{"compound": "NbWSe3Te", "space_group": "P3m1", "system": "Ta substituting for W, 1 in 4", "method": "DFT-PBE", "remark": "doubtful", "density of states within about 0.4 eV of the Fermi level [states/eV per atom]": 0.569}
{"compound": "CuPt-ordered Al₀.₅Ga₀.₅As", "space_group": "No. 160", "system": "(11-20) surface plane, 10.2 Å film", "method": "DFT-PBE", "surface energy [J/m²]": 0.7}
{"compound": "Al₃PAs₂", "space_group": "No. 119", "system": "neutral P vacancy defect (VP), 30-atom cell, from the pure elements", "method": "DFT (LDA)", "defect formation energy [eV]": 4.3}
{"compound": "ordered Zr₀.₇₅Ti₀.₂₅O₂", "space_group": "No. 121", "method": "DFT-PBEsol", "mean electronic relative permittivity": 5.796, "long-wavelength refractive index (mean over directions)": 2.408, "birefringence (extraordinary less ordinary index)": -0.147}
{"compound": "Bi2FeAlO6", "space_group": "R3", "system": "neutral Fe vacancy, 40-atom cell", "method": "DFT-PBEsol", "remark": "not the ground state", "net spin moment of the cell [μB]": 12, "largest spin moment on one atom [μB]": 3.112}
{"compound": "ordered Sn₀.₅Ge₀.₂₅Si₀.₂₅", "space_group": "No. 156", "system": "substitutional Ga on the Sn site (GaSn) (site 3 of 4), 1 in 16", "method": "DFT-PBE", "density of states within about 0.4 eV of the Fermi level [states/eV per atom]": 0.116}
{"compound": "CaZn₂P₂", "space_group": "No. 164", "system": "(11-20) surface plane, 4.0 Å film", "method": "DFT (r2SCAN)", "ionization potential [eV]": 4.7, "lab value": "CaZn2P2 (P-3m1): ionisation energy = 5 eV (powder, photoelectron yield spectroscopy)"}
{"compound": "alpha-GaN", "method": "mBJ", "theoretical widest gap near the Fermi level [eV]": 3.121, "theoretical gap between filled and empty levels [eV]": 3.121, "lab value": "band gap = 3.5 eV (hexagonal, 0 K)"}